Computed values

LiI [Fm-3m]; revPBE+D3(BJ); cell volume per atom 24.8 Å³/atom; vs measured: volume 27.00 Å³/atom (diffraction)
cubic perovskite yttrium orthoaluminate; DFT-PBEsol; cell volume per atom 9.9 Å³/atom; vs measured: YAlO3 (P63/mmc): volume 12.34 Å³/atom (diffraction)
KLaSi4 [Pmmm, no. 47]; DFT-PBEsol; cell volume per atom 24.5 Å³/atom
ordered Sc0.5Al0.5N [Pmmn, no. 59]; MS2; cell volume per atom 9.9 Å³/atom
HfPtGe2 [Pmn2_1, no. 31], (001) biaxial strain, ε = +2%; DFT-PBE; cell volume per atom 18.5 Å³/atom
ordered BaTiSe1.5Te1.5 [P-6m2, no. 187], under 2 GPa; DFT-PBE; cell volume per atom 28.3 Å³/atom
ordered Si2.5Sn0.5C2 [R3m, no. 160]; rev-vdW-DF2; cell volume per atom 13.4 Å³/atom
cubic potassium hexachlorostannate, (001) biaxial strain, ε = +0.75%; DFT-PBE; cell volume per atom 30.0 Å³/atom; vs measured: unstrained K2SnCl6 (Fm-3m): volume 27.45 Å³/atom (diffraction)